Experimentally, ClF6Na3Sn2 (R-3c) has a band gap of 3.88 eV (UV-vis-NIR diffuse reflectance). rhombohedral ClF6Na3Sn2 (space group R-3c) was studied in vdW-DF2, where its computed bandgap energy equals 3.30 eV.
Within r²SCAN, jeppeite (K2O13Ti6) is found to have an a-axis lattice constant of 15.625 Å, a unit cell dimension b of 3.787 Å, a cell length c of 9.138 Å and an interaxial angle β of 99.81 degrees.
D-type Er2S3 was studied in r2SCAN+D4, where its a-axis lattice constant equals 10.051 Å, its unit cell dimension b equals 3.962 Å, its cell length c equals 17.427 Å and its interaxial angle β equals 98.64 degrees.
Experimentally, AlC3Ta4 (P63/mmc) has a = 3.09, c = 23.71 Å (β, 413 MAX phase). Within revTPSS, AlC3Ta4 MAX phase is found to have an a-axis lattice constant of 3.112 Å and a cell length c of 24.129 Å.
In experiments on Ta5Si3 (I4/mcm), a = 9.88, c = 5.06 Å (β, W5Si3 type). Within r2SCAN0, alpha-Ta5Si3 (space group I4/mcm) is found to have an a-axis lattice constant of 6.496 Å and a cell length c of 11.842 Å.
When CuNd2O4 (I4/mmm) is measured, a = 3.939 Å (CuNd2O4 type). T′-CuNd2O4 was studied in BLYP, where its a-axis lattice constant equals 4.025 Å and its cell length c equals 12.551 Å.
Experimentally, EuTe (Fm-3m) has a bulk modulus of 40 GPa (high-pressure compression). Within GGA-PBEsol, rock-salt EuTe (space group Fm-3m) is found to have a K_0 of 39 GPa.
Experiment gives IrLu (Pm-3m) a formation enthalpy of -171 kJ/mol (298 K, high temperature calorimetry). CsCl-type IrLu was studied in optB88-vdW, where its enthalpy of formation equals -1.00 eV atom⁻¹.